Simulation summary

W2Se3Te [P3m1], P3m1 atomic arrangement with 6% mixed pairs by PBE+D3(BJ) → mean atomic volume 20.9 Å³ per atom
NaFeO2 [C2/m] by PBE → mean atomic volume 10.9 Å³ per atom [lab value: NaFeO2 (Pna21): volume 13.60 Å³/atom (diffraction)]